DFT results

| Crystal | Space group | Case | lab value | Theory | Remark | Result |
|---|---|---|---|---|---|---|
| B2CS | R3m | - | - | HSE06@PBE | - | calculated smallest direct gap 4.050 eV |
| HfSTe | - | isolated sheet | - | DFT (PBEsol) | doubtful | WF 4.85 eV |
| InGa2AlS6 | Cm | sheet, 2 layers | - | HSE06@PBE | doubtful: the k-points may have missed a band edge, or a crossing of bands | ionization potential 7.00 eV |
| LaAgO2 | R-3m | (11-20) surface, 7.6 Å film | - | HSE06@PBE | - | ionization potential 5.30 eV |
| Rh | - | (111) film, about 11 Å thick, with Cu for the outermost Rh | - | DFT (PBEsol) | - | mean nearest-neighbour distance 2.598 Å; vertical distance between the top and bottom atoms 8.462 Å; substituent–host nearest-neighbor distance in the film 2.584 Å |
| Sc3Sb5Te12 | - | sheet | - | DFT (PBEsol) | doubtful | electron affinity 4.30 eV |
| Ta2W2Ge3Si5 | Pm | neutral Ta vacancy (next to 3 Ge and 7 Si), 24-atom cell | - | rev-vdW-DF2 | - | average DOS within approximately ±0.4 eV of the Fermi level 0.317 states/eV per atom |
| MnSb (manganese antimonide) | P63/mmc | (10-10)-oriented surface, 10.3 Å thick layer | - | DFT (PBEsol) | - | WF 4.60 eV |
| Zr3TaSe8 | P2/m | - | - | optB86b-vdW | doubtful: it includes the strain energy of another functional's geometry | E_f -1.21 eV atom⁻¹ |
| In2SbBi | R3m | (11-20)-oriented surface, 7.2 Å thick layer | - | HSE06 hybrid DFT | - | electron affinity 4.01 eV |
| MnFeNi | P3m1 | (11-20) surface, 6.1 Å film | - | DFT (PBE) | doubtful: it includes the strain energy of another functional's geometry | surface energy γ 2.82 J/m^2 |
| In3PAs2 | Imm2 | (100)-oriented surface, 4.3 Å thick layer | - | HSE06 hybrid DFT | - | ionization potential 5.58 eV |
| WSSe | P-3m1 | isolated sheet, 3 ML | - | DFT-LDA | doubtful | ionization potential 5.41 eV |
| HgS | P63mc | neutral Hg vacancy (site 3 of 3), 36-atom cell, S-rich | - | r2SCAN+D3(BJ)-ATM | doubtful: it includes the strain energy of another functional's geometry | formation energy E_f 2.41 eV |
| MoTiS4 | P-6m2 | S-site Bi (next to 3 Ti), 1-in-16 replacement | - | PET-OMAD-S (machine-learned potential) | doubtful: it includes the strain energy of another functional's geometry | substitution energy 1.59 eV |
| Nb4SiTe4 | Pbam | isolated sheet, 2 ML | - | HSE06 hybrid DFT | doubtful: the step to a band edge, which was taken from another method's bands, may not hold here | calculated smallest direct gap 0.221 eV |
| NiCoSi4 | R-3m | neutral antisite Co on the Ni sublattice, 48-atom supercell | - | DFT (PBE) | - | average DOS within approximately ±0.4 eV of the Fermi level 0.221 states/eV per atom |
| LuTaO4 (lutetium tantalate) | Pc | - | LuTaO4 (phase not stated): density = 9.75 g/cm³ | DFT (PBE) | - | unit-cell parameter a 5.165 Å; lattice parameter b 5.079 Å; lattice parameter c 5.581 Å; density ρ 9.559 g/cm^3; mean nearest-neighbour distance 1.958 Å; angle β between the conventional lattice vectors a and c 94.69 deg |
| TaAl3 | Pm-3m | - | - | DFT (PBE) | - | unit-cell parameter a 3.999 Å |
| HfSSe | P21/m | sheet, 1 layer | - | r2SCAN meta-GGA | - | ionization potential 6.10 eV |
| TaScGe4 | F222 | - | - | PET-OMat-S (machine-learned potential) | - | cell volume per atom 17.3 Å³ per atom |
| CSi3 | P3m1 | (11-20) surface, 10.1 Å film | - | optB88-vdW | - | surface energy γ 0.74 J/m^2 |
| Sn3ZrLa2K2O12 | I4mm | - | - | DFT (PBE) | - | cell volume per atom 14.0 Å³ per atom |
| ZrHfCN | P3m1 | neutral Hf vacancy, 36-atom supercell | - | r2SCAN meta-GGA | - | average DOS within approximately ±0.4 eV of the Fermi level 0.277 states/eV per atom |
| SnPbBa2O6 | C2/m | neutral O vacancy (4-fold site), 30-atom supercell | - | DFT (PBE) | - | average outward breathing displacement of the defect's nearest neighbours 0.002 Å; maximum atomic displacement in the host lattice 0.648 Å |
| Te (tellurium) | Pm-3m | (001)-oriented surface, 19.2 Å thick layer | - | DFT (PBE) | - | average DOS within approximately ±0.2 eV of the Fermi level 0.622 states/eV per atom |
| HgCd2S2Se | P3m1 | - | - | Stillinger-Weber (force field) | - | bulk elastic modulus 61 GPa |
| PtCu | P4/mmm | - | - | DFT (PBEsol) | - | bulk elastic modulus 226 GPa |
| PtCoFe2 | Cmcm | (001)-oriented surface, 8.1 Å thick layer | - | r2SCAN meta-GGA | - | WF 4.83 eV |
| CdI2-type iron(II) bromide | - | - | volume = 25.63 Å³/atom (293 K, diffraction) | rev-vdW-DF2 | - | cell volume per atom 24.2 Å³ per atom |
| zincblende aluminum arsenide | F-43m | - | - | r2SCAN meta-GGA | - | frequency of the highest optical mode at Γ in the computed cell 396.0 1/cm |
| ordered Ta0.5Nb0.5As0.5P0.5 | Imm2 | (010)-oriented surface, 3.4 Å thick layer | - | DFT (PBE) | - | ionization potential 4.85 eV |